First-principles data

| compound | space group | system | lab value | functional | remark | result |
|---|---|---|---|---|---|---|
| monoclinic Mg3Pd4As | C2/m, #12 | - | - | DFT (r2SCAN) | - | electronic density of states near the Fermi level (within about 0.4 eV) 0.318 states/eV per atom |
| RhPt3 | I4/mmm | - | - | DFT (LDA) | - | calculated bandgap energy 0.0 eV |
| rhombohedral Ta3CSe3 | R-3, #148 | - | - | HSE06+D3(BJ) | - | electronic density of states near the Fermi level (within about 0.4 eV) 0.274 states/eV per atom |
| MgSnGe2O6 | R3 | sheet, 3 layers | - | r2SCAN+rVV10 | doubtful | ionization energy 6.2 eV |
| monoclinic TaNb10 | C2/m, #12 | (1 0 0)-oriented surface, 16.2 Å thick | - | DFT (r2SCAN) | - | nearest-neighbor distance averaged over all atoms 2.789 Å; height difference between the highest and lowest nuclei in the film 14.88 Å; minimum nearest-neighbour distance 2.650 Å |
| orthorhombic TaNb2Mo3 | Cmm2, #35 | substitutional vanadium on the Ta site, site fraction 1/4 | - | DFT (PBEsol) | - | ΔE_sub 0.1 eV |
| monoclinic Sc4InAlN6 | Pm, #6 | neutral N monovacancy (next to 2 Al, 1 In and 3 Sc), 24-site supercell | - | hybrid DFT (HSE06) | - | calculated widest DOS gap near the Fermi level EF 1.251 eV; calculated energy gap between occupied and unoccupied states 0.000 eV |
| vacancy-ordered double perovskite K2RuBr6 | - | substitutional Se on the Br site, site fraction 1/24 | - | hybrid DFT (HSE06) | doubtful | total magnetic moment per cell 5 Bohr magnetons; maximum site-projected spin moment 1.637 Bohr magnetons |
| orthorhombic Sc2IrBiO8 | Cmmm, #65 | neutral Ir on the Sc site, 24-site supercell | - | r2SCANh | not the ground state; doubtful: the moment doesn't fit the electron count, so bands are partly filled on this k-mesh | calculated widest DOS gap near the Fermi level EF 0.352 eV; calculated energy gap between occupied and unoccupied states 0.000 eV; total magnetic moment per cell 1.5 Bohr magnetons; maximum site-projected spin moment 1.059 Bohr magnetons |
| monoclinic Sc6Ru5Sn | C2/m, #12 | substitutional La on the Sc site (9-fold site), site fraction 1/12 | - | hybrid DFT (HSE06) | - | ΔE_sub 1.9 eV |
| hexagonal Ba2Sr3Al5Sn | P-6m2, #187 | - | - | BEEF-vdW | - | electronic density of states near the Fermi level (within about 0.4 eV) 0.399 states/eV per atom |
| orthorhombic In4NP3 | Pmm2, #25 | substitutional S on the N site, site fraction 1/4 | - | MACE-MPA-0 (machine-learned potential) | - | ΔE_sub -1.6 eV |
| trigonal CsScCdBr6 | P312, #149 | neutral Br monovacancy, 27-site supercell | - | hybrid DFT (HSE06) | - | average outward displacement of the defect's nearest neighbors 0.388 Å; max. displacement of host atoms 0.501 Å |
| tetragonal HfTiTaPd | P4mm, #99 | (1 1 0)-oriented surface, 6.8 Å thick | - | hybrid DFT (HSE06) | - | electronic density of states near the Fermi level (within about 0.2 eV) 0.641 states/eV per atom |
| TaNbW2S8 | P3m1 | neutral W vacancy (site 2 of 2), 36-atom cell, from the pure elements | - | rVV10 | - | energy of formation 4.8 eV |
| tetragonal Sc2IrPt | P4/mmm, #123 | - | - | DFT (LDA) | - | average vF 5.716 10⁵ m/s |
| monoclinic CsAg3Se2 | C2/m, #12 | - | a = 16.742, b = 4.441, c = 9.097 Å (diffraction, on the paper's own axes) | DFT (r2SCAN) | - | a-axis lattice constant 16.74 Å; b-axis length 4.428 Å; lattice parameter c 9.256 Å |
| orthorhombic Sn3Ge4Si3 | Imm2, #44 | substitutional Sb on the Sn site (site 2 of 3), site fraction 1/9 | - | DFT (PBEsol) | - | ΔE_sub 0.7 eV |
| rhombohedral FrNa2Cu3P2 | R-3m, #166 | substitutional Rb on the Fr site, site fraction 1/4 | - | DFT (r2SCAN) | - | a-axis lattice constant 5.222 Å; lattice parameter c 23.44 Å; avg. dopant–NN distance (18 neighbors) 3.904 Å; ΔV/V (per-atom volumes) -2.577 % |
| cubic Fe5Al3 | Im-3m, #229 | - | - | AM05 | - | electronic density of states near the Fermi level (within about 0.4 eV) 1.062 states/eV per atom; spin polarization around the Fermi energy -28.03 %; maximum site-projected spin moment 2.147 Bohr magnetons |
| tetragonal HfTaGe | I4/mmm, #139 | - | - | DFT (PBEsol) | without LO-TO splitting | top zone-centre optical mode 239 1/cm |
| PtNb2S6 | - | neutral S vacancy (site 1 of 3) in a sheet, 27-atom cell | - | DFT (r2SCAN) | doubtful | workfunction 5.5 eV |
| copper molybdate-III | - | substitutional As on the Cu site, site fraction 1/4 | - | DFT (PBEsol) | not the ground state | electronic density of states near the Fermi level (within about 0.4 eV) 0.286 states/eV per atom; spin polarization around the Fermi energy -61.16 %; total magnetic moment per cell 2 Bohr magnetons; maximum site-projected spin moment 0.491 Bohr magnetons |
| Heusler ScPd2In | Fm-3m | - | - | DFT (r2SCAN) | - | electronic density of states near the Fermi level (within about 0.4 eV) 0.493 states/eV per atom |